Calculated properties

Compound; System; Theory; Average volume per atom [Å3/atom]; observed
1T-HfS2; -; DFT-LDA; 21; -
2H-CuAlO2; P = 8 GPa; rigid-ion Morse (force field); 9; CuAlO2 (P63/mmc) at ambient pressure: volume 9.99 Å³/atom (diffraction)